HSE12s predicts that Cu2Sb [P63/mmc] has a calculated band gap of 0.00 eV. In the lab, Cu2Sb (P4/nmm) shows a band gap of 0 eV (a metal, no gap).

r2SCANh predicts that SrAgO2 [C2/m, #12] has a volume of 15.3 Å³/atom.

HSE06 gives Ta2VCo3 [R-3m, #166] a bulk modulus of 263 GPa.

PBEsol predicts that Ga3Sb2N [Cmc2_1, #36] has a highest zone-centre vibration of the computed cell of 531.0 cm⁻¹ and an energy of mixing from GaN and GaSb in the P63mc structure of 165.1 meV/atom.

Stillinger-Weber (force field) gives Cd2Hg2ZnS5 [I-4m2, #119] (-1% (001) biaxial strain) a volume of 23.6 Å³/atom.

MACE-MPA-0 (machine-learned potential) gives Sc2TaZn6 [P6/mmm, #191] a formation energy of -0.21 eV/atom.

PBEsol gives Zn2SnGeAs4 [I-4] a volume of 23.7 Å³/atom.

EV93 predicts that Mg2In3GaO8 [R-3m, #166] (lattice fixed to that of Cd2In3GaO8) has a calculated band gap of 2.12 eV.

rev-vdW-DF2 predicts that Cd5Se4Te [C2/m] (remark: doubtful: it includes the strain energy of another functional's geometry) has a formation energy of -0.44 eV/atom.

SevenNet-l3i5 (machine-learned potential) gives Ag2PdS2 [Cmc2_1, #36] (remark: doubtful: it relaxed to a cell whose proportions differ from the given one's by over 8%) a volume of 20.2 Å³/atom.

PBEsol gives In2CuGa3O6 [C2/m, #12] (-3% (001) biaxial strain) (remark: without LO-TO splitting) a highest zone-center phonon of 647 cm-1.

HSE06 gives tantalum [Im-3m, #229] (+2% uniaxial strain parallel to [001]) a density of states within about 0.2 eV of the Fermi level of 1.068 states/eV per atom and a mean Fermi velocity of 7.057 10⁵ m/s.

PBEsol predicts that Fe3GaAl2 [P4/mmm, #123] (-1.2% (001) biaxial strain) has a lattice constant a of 2.817 Å, a lattice constant c of 8.644 Å, a density of 7.052 g/cm³, a mean distance to the nearest neighbour of 2.450 Å, a shortest distance from Ga to its first shell of neighbours of 2.452 Å and a longest distance from Ga to its first shell of neighbours of 2.452 Å.

PBEsol gives strontium selenide [P6_3/mmc, #194] an elastic constant C33 of 101.0 GPa, an elastic constant C44 of 28.92 GPa, a Poisson's ratio (Hill average) of 0.250, a longitudinal speed of sound in a polycrystal of 4.176 km/s, a transverse speed of sound in a polycrystal of 2.411 km/s and an elastic Debye temperature of 256.1 K.

PBEsol predicts that YScIn2N4 [I4/mmm, #139] (at a pressure of 8 GPa) has a volume of 12.2 Å³/atom.

HSE06 gives K2AuH5 [I4mm] a calculated band gap of 2.55 eV.